DFT results

epsilon-vanadyl phosphate in Cc by DFT-r2SCAN -> volume 11.7 Å³/atom; vs experiment: VO(PO4) (Pnma): volume 11.87 Å³/atom (diffraction)